Computed values

At the r2SCAN level, Fe₆NSn₂ in #139 shows a calculated density of 8.43 g/cm³, a decomposition energy ΔEd (compound minus competing phases) of 139 meV atom⁻¹, an energy of cohesion of 4.27 eV/atom and an electronic DOS g(EF) of 0.50 per eV per atom.
At the r2SCAN level, the (211) surface of CaPd3Se4 in Pm-3n shows a work function φ of 5.35 eV.
At the r2SCAN level, Ge₂N₂Nb₃ in #187 shows a shear elastic modulus of 69 GPa and a Young's modulus E of 186 GPa.
At the r2SCAN level, Al₂H₃N₃ in #4 shows a volume per atom of 9.0 Å³/atom.
When Al3Pt5 (Pbam) is measured, the formation enthalpy is -704 kJ/mol (quoted from the de Boer and Pretorius compilations). According to r2SCAN, Al₃Pt₅ in #65 has a formation enthalpy of -0.95 eV/atom.
According to HSE06, K2Mg2Se2S in I-4m2 has a volume per atom of 26.9 Å³/atom.
At the r2SCAN+rVV10 level, Ba₅Sb₄Te₃ in #12 shows a formation enthalpy of -1.44 eV/atom.
At the r2SCAN level, S₅Sm₂Zr in #62 shows a calculated density of 5.43 g/cm³ and a decomposition energy ΔEd (compound minus competing phases) of -37 meV atom⁻¹.
According to r2SCAN, Mg₂Ni₃Pt in #166 has a formation enthalpy of -0.35 eV/atom.
According to r2SCAN+D4, the (0001) surface of Y2Cu2O2(OH)SeS in P-3m1 has a work function φ of 5.66 eV.
According to the study of a defect (r2SCAN+rVV10, against HSE06's band edges), H in an interstitial position (Hᵢ) in As₄Be₂GeSi in #82 has a formation energy of the defect with the Fermi level at mid-gap, under growth conditions that favour it of 2.07 eV.
At the r2SCAN, of the electrons alone, at long wavelengths level, Mg₃Nb₂O₈ in #12 shows a birefringence δ of 0.045 and an index of refraction of 1.859.
According to r2SCAN, AuPt in #187 has a calculated density of 19.87 g/cm³, an energy of cohesion of 4.51 eV/atom and an electronic DOS g(EF) of 0.447 per eV per atom.
At the r2SCAN level, the (112) face of CoPt₅ScSn in #123 (remark: on (112), O next to Sc, H to Pt and Sc) shows a r2SCAN H₂O* dissociation barrier of 0.50 eV and a r2SCAN TS energy for H₂O dissociation relative to the gas-phase molecule and clean surface of -0.55 eV.
At the RPBE level, Pd6AsS in Pmc21 shows an Ead of H using RPBE of -0.17 eV.
According to r2SCAN, rhombohedral FOY in #166 has a clamped-ion permittivity ε∞ computed with the r2SCAN functional of 3.24.
According to LDA, the (001) face of NZnZr₂ in #12 has a specific surface energy of 1.69 J m-2.
According to r2SCAN, HfPTa₂ in #63 has a magnetic moment of 0.00 μB/atom.
At the r2SCAN level, Ti8Ir4PtAu3Zn2 in Cmmm (remark: the magnetic order is undecided) shows a largest atom-resolved magnetic moment of 0.58 μB, a magnetisation μ0M of 0.04 T and a magnitude of the spin polarisation of the Fermi-level density of states of 7 %.
At the r2SCAN+rVV10 level, As₃CsO₁₂Zr₂ in #167 shows a calculated density of 4.14 g/cm³, a decomposition energy ΔEd (compound minus competing phases) of -35 meV atom⁻¹ and an energy of cohesion of 5.44 eV/atom.
According to the study of a defect (r2SCAN+rVV10, along one configuration coordinate), a S atom occupying a Cl lattice site (S_{Cl}) in Cl₁₀HfW₃ in #12 has an acceptor emission bandwidth at RT of 0.39 eV and a defect Huang-Rhys factor S of 15.9.
At the r2SCAN level, N₉Ta₃W₄ in #162 shows a calculated bandgap energy of 0.00 eV.
According to r2SCAN+rVV10, BiNa₂SbSe₄ in #74 has a bulk modulus of 43 GPa.
At the r2SCAN+rVV10 level, CsCuSe₄Y₂ in #63 shows a calculated min. direct gap of 1.24 eV.